Calculated properties

## Ge2SSe (space group Pmmn)
PBE results
volume: 23 Å³ per atom

## h-BN (space group P6$_{3}$/mmc)
LDA results
volume: 9 Å³ per atom
experimental value: volume = 9.04 Å³/atom (diffraction)

## B$_{3}$Al$_{2}$Sb$_{5}$ (space group Imm2)
PBEsol results
volume: 22 Å³ per atom

## stannite Cu2CdSnSe4 (space group I-42m), at 2 GPa
PET-OMat-S (machine-learned potential) results
volume: 24 Å³ per atom
experimental value: Cu2CdSnSe4 (I-42m) at ambient pressure: volume = 24.26 Å³/atom (diffraction)

## InAl$_{5}$P$_{2}$As$_{4}$ (space group Pmm2), ε$_{biax}$ = +2.4% in the (010) plane
PET-OMat-S (machine-learned potential) results
volume: 24 Å³ per atom

## InSb (space group R$\bar{3}$m)
PBEsol results
remark: doubtful: the k-mesh, or the interpolation on it, may be too coarse
volume: 26 Å³ per atom
experimental value: InSb (F-43m): volume = 33.98 Å³/atom (diffraction)

## Zn$_{5}$Sn (space group R32), pressurized to 15 GPa
PBE results
volume: 15 Å³ per atom

## Nb$_{5}$Ti$_{3}$N$_{8}$ (space group P2/m), -3% uniaxial deformation along [010]
MACE-MPA-0 (machine-learned potential) results
volume: 10 Å³ per atom